Formula & Space group & Case & Theory & Remark & Result & measured \\
\hline
GaSiAsSe & P-3m1, No. 164 & - & a model fitted to full electron-phonon transport (PBEsol, on bands fitted to HSE06's) & - & best power factor with holes, as a mean over directions, by a model fitted to full matrix elements 11 μW/(cm K²) & - \\
lead tungstate-III & P21/c, No. 14 & - & r²SCAN & - & theoretical band gap 3.35 eV & PbWO4 (I41/a): optical gap = 4.2 eV (room-temperature reflectance maximum) \\
Mg3H4O & P3m1, No. 156 & temperature: 300 & r2SCAN+rVV10 & - & lattice thermal conductivity along c at 300 K by the Boltzmann equation in r2SCAN 1.00 W/(m K) & - \\
ThSb2O7 & Imma, No. 74 & (121) surface plane & r²SCAN & may be polar & surface energy 1.48 J/m2 & - \\